Calculated properties

Ta2K3AsS11 (space group Cc, no. 9) was studied in DFT-PBEsol, where its lattice constant a equals 14.269 Å, its lattice constant b equals 12.525 Å, its lattice constant c equals 9.357 Å and its cell angle β equals 99.41 degrees.
Within r2SCAN+rVV10, manganese bismuth telluride (Bi2MnTe4) (space group R-3m, no. 166) is found to have a bulk modulus of 32 GPa.
lead chromate (PbCrO4) (space group P2_1/c, no. 14) was studied in HSE06+D3 (remark: D3 may have made this false), where its elastic constant C33 equals 72.3 GPa, its elastic constant C44 equals 26.6 GPa and its elastic constant C66 equals 17.7 GPa.
Within vdW-DF-cx, YNiSb (yttrium nickel antimonide) (space group F-43m, no. 216) is found to have a formation energy of -0.94 eV per atom.
Within MS2, gold(III) chloride (AuCl3) (space group P2_1/c, no. 14) is found to have a lattice constant a of 6.860 Å, a lattice constant b of 11.350 Å, a lattice constant c of 6.675 Å and a cell angle β of 114.35 degrees. Experiment gives AuCl3 (P21/c) a = 6.57, b = 11.04, c = 6.44 Å (X-ray cell quoted from Acta Cryst. 11, on the paper's own axes).
rock-salt europium telluride was studied in r2SCANh, where its calculated least direct gap equals 1.14 eV.
marcasite-type iron diselenide was studied in BEEF-vdW, where its bulk modulus equals 109 GPa. Experiment gives it a bulk modulus of 114.1 GPa (marcasite type (ferroselite), single crystal, 298 K, third-order Birch-Murnaghan fit, pressure derivative fixed at 4.6, X-ray diffraction under pressure).
Eu3In2P4 (europium indium phosphide) (space group Pnnm, no. 58) was studied in B3LYP, where its formation energy equals -1.00 eV per atom.
Within vdW-DF-cx, A15 V3Sn (space group Pm-3n) is found to have a lattice constant a of 4.905 Å. In the lab, it shows a = 4.975 Å (diffraction).
gallium tribromide (GaBr3) (space group P2_1/c, no. 14) was studied in DFT-HSE06, where its lattice constant a equals 9.505 Å, its lattice constant b equals 6.401 Å, its lattice constant c equals 11.868 Å and its cell angle β equals 108.34 degrees.
pyrite-type osmium ditelluride was studied in DFT-r2SCAN, where its volume equals 22.2 Å³ per atom. When it is measured, the volume is 21.81 Å³/atom (diffraction).
Within HSEsol, orthorhombic dicalcium germanide is found to have a volume of 27.3 Å³ per atom. Experimentally, Ca2Ge (P63mc) has a volume of 31.39 Å³/atom (diffraction).